{"formula": "monticellite (calcium magnesium orthosilicate)", "xc": "vdW-DF-cx", "rigidity modulus μ of the isotropic aggregate [GPa]": 55.8, "aggregate Young's modulus [GPa]": 142, "ν (polycrystalline)": 0.274, "elastic stiffness constant C11 [GPa]": 147, "elastic stiffness constant C12 [GPa]": 75.9, "elastic stiffness constant C13 [GPa]": 58.9, "experiment": "shear modulus = 55.2 GPa (monticellite (olivine), single crystal, 298 K, isotropic average)"}
{"formula": "tetragonal silver gallium disulfide", "xc": "B3LYP", "static dielectric constant ε_0": 9, "experiment": "static permittivity = 8.41 (average over crystal directions)"}
{"formula": "cubic Laves phase Co2Nb", "xc": "MS2", "enthalpy of formation [eV atom⁻¹]": -0.1, "experiment": "formation enthalpy = -13.7 kcal/mol (298 K)"}
{"formula": "Na5Al3F14", "sg": "P4/mnc", "xc": "optB86b-vdW", "enthalpy of formation [eV atom⁻¹]": -3.4, "experiment": "formation enthalpy = -7581.4 kJ/mol (chiolite, single crystal, 298.15 K, solid-electrolyte emf)"}
{"formula": "β-AuTi3", "xc": "LAK", "average volume per atom [Å^3/atom]": 17, "experiment": "volume = 16.54 Å³/atom (diffraction)"}
{"formula": "β-sodium disulphide", "xc": "MS2", "average volume per atom [Å^3/atom]": 22, "experiment": "Na2S2 (R-3m): volume = 26.23 Å³/atom (diffraction)"}
{"formula": "Ni (nickel)", "sg": "#225", "xc": "optB86b-vdW", "B_0 [GPa]": 214, "experiment": "bulk modulus = 186 GPa"}
{"formula": "zircon-type yttrium orthoarsenate", "sg": "#141", "xc": "rVV10", "enthalpy of formation [eV atom⁻¹]": -2.5}